Simulation summary

According to LDA, La2AlSi (Amm2, No. 38) (remark: doubtful: it includes the strain energy of another functional's geometry) has a ΔHf of -0.57 eV/atom. At the PBEsol level, In3GaP4 (Amm2, No. 38) shows a ΔHf of -0.24 eV/atom. According to LDA, InGaAlP3 (P3m1, No. 156) (remark: doubtful: it includes the strain energy of another functional's geometry) has a ΔHf of -0.38 eV/atom. At the r²SCAN+SOC level, MgHg2Pb2S5 (Imm2, No. 44) shows a ΔHf of -0.54 eV/atom. According to SCAN, Sr4Au6GaSi (Fmm2) (remark: doubtful: it includes the strain energy of another functional's geometry) has a ΔHf of -0.86 eV/atom. According to HSE06, NaAlSnO4 (I-4, No. 82) has a ΔHf of -2.17 eV/atom. At the TM level, MgCd2Zn2Se5 (Imm2, No. 44) (remark: doubtful: it includes the strain energy of another functional's geometry) shows a ΔHf of -0.69 eV/atom. According to r²SCAN+D3(BJ), In6S2Se2Te5 (C2/m, No. 12) has a ΔHf of -0.51 eV/atom. At the HSE06 level, MAX-phase Mo2GaC shows a ΔHf of -0.15 eV/atom. At the r2SCAN level, Ti2FeH2 (I4/mmm, No. 139) shows a ΔHf of -0.36 eV/atom. At the WC level, monoclinic indium germanate (remark: doubtful: it includes the strain energy of another functional's geometry) shows a ΔHf of -1.67 eV/atom. According to rMS-RPBEl, Sr2Zn3Ge (R-3m, No. 166) (remark: doubtful: it includes the strain energy of another functional's geometry) has a ΔHf of -0.20 eV/atom. According to vdW-DF-cx, HfTeH2 (R3m, No. 160) has a ΔHf of -0.62 eV/atom. At the HSE06 level, ZnAl2SnSb4 (I-42m, No. 121) shows a ΔHf of -0.20 eV/atom. According to HSE06, SnGe2Pb5 (R3m, No. 160) (remark: doubtful: it includes the strain energy of another functional's geometry) has a ΔHf of 0.23 eV/atom. According to OFR2, Ti2TaGeSi5 (C2, No. 5) has a ΔHf of -0.46 eV/atom. At the PBEsol level, ZrTiV2O8 (P1) shows a ΔHf of -2.81 eV/atom. At the r2SCAN level, W3VC2Si2 (P3m1, No. 156) shows a ΔHf of -0.09 eV/atom. According to SCAN+rVV10, Ga3Ge (Fm-3m) has a ΔHf of 0.20 eV/atom. According to r2SCAN, In2B4N3P3 (C222, No. 21) has a ΔHf of -0.09 eV/atom. At the SevenNet-l3i5 (machine-learned potential) level, Na2YAsO4 (P2/m) shows a ΔHf of -1.93 eV/atom. Experimentally, Cu3SbSe4 (I-42m) has a formation enthalpy of -178 kJ/mol (at 298 K, by electromotive force measurements). According to HSE06, permingeatite (Cu3SbSe4) (remark: doubtful: it includes the strain energy of another functional's geometry) has a ΔHf of -0.27 eV/atom. According to PET-OMat-S (machine-learned potential), GaSiCN (P3m1, No. 156) has a ΔHf of -0.42 eV/atom. At the LDA level, Ba2SrNa (Cmmm, No. 65) shows a ΔHf of 0.03 eV/atom. According to r2SCAN, MgTlSb (P4/nmm) has a ΔHf of -0.31 eV/atom. According to LDA, TiCoIrAl (Pmmm, No. 47) (remark: doubtful: it includes the strain energy of another functional's geometry) has a ΔHf of -0.78 eV/atom. At the WC level, TlNaCu2Se2 (P-3m1, No. 164) (remark: doubtful: it includes the strain energy of another functional's geometry) shows a ΔHf of -0.37 eV/atom. At the AM05+SOC level, TiZrInGa (P4mm) (remark: doubtful: it includes the strain energy of another functional's geometry) shows a ΔHf of -0.42 eV/atom. According to PBEsol, K5BrI4 (I4/mmm, No. 139) has a ΔHf of -1.67 eV/atom. According to r2SCAN, Sr6Ca2N4Se (R3m, No. 160) has a ΔHf of -0.92 eV/atom. At the rVV10 level, Sr3La3AlGa2Si3 (C2) (remark: doubtful: it includes the strain energy of another functional's geometry) shows a ΔHf of -0.50 eV/atom. When CdSO4 (Pmn21) is measured, the formation enthalpy is -926.17 kJ/mol (298 K). According to r2SCAN, cadmium sulfate (Cmcm, No. 63) has a ΔHf of -1.53 eV/atom.